First-principles data

r²SCAN+rVV10 predicts that CuTi2SbO6 (space group Pbca) has a cell volume per atom of 11 Å3/atom.
r²SCAN+rVV10 predicts that Y2ZrGeSe6 (space group P21/m) has a cell volume per atom of 25 Å3/atom.
HSE06+D3 gives monoclinic ScNbF₇ (space group P2₁) a cell volume per atom of 13 Å3/atom.
DFT-r2SCAN gives CoRu2 (space group P-3m1) a cell volume per atom of 13 Å3/atom.
DFT-r2SCAN predicts that orthorhombic AuBe (space group Cmcm) has a cell volume per atom of 13 Å3/atom. Experiment gives AuBe (P213) a volume of 12.71 Å³/atom (diffraction).
DFT-r2SCAN gives NaCaSb (space group Pnma) a cell volume per atom of 29 Å3/atom.
r²SCAN+rVV10 predicts that Sc2Au3P4 (space group P-1) has a cell volume per atom of 20 Å3/atom.
DFT-r2SCAN predicts that hexagonal SrIr₅Ge₃ (space group P6₃/m) has a cell volume per atom of 16 Å3/atom.
r²SCAN+rVV10 predicts that MoNi3As3 (space group Amm2) has a cell volume per atom of 14 Å3/atom.
r²SCAN+U+rVV10 predicts that monoclinic CoSnNbO₆ (space group P2₁) has a cell volume per atom of 11 Å3/atom.
r²SCAN+rVV10 predicts that monoclinic Zn₃Sb₂As₄ (space group P2₁/c) has a cell volume per atom of 25 Å3/atom.
r²SCAN+U gives triclinic TiNb₂O₅ (space group P1) a cell volume per atom of 11 Å3/atom.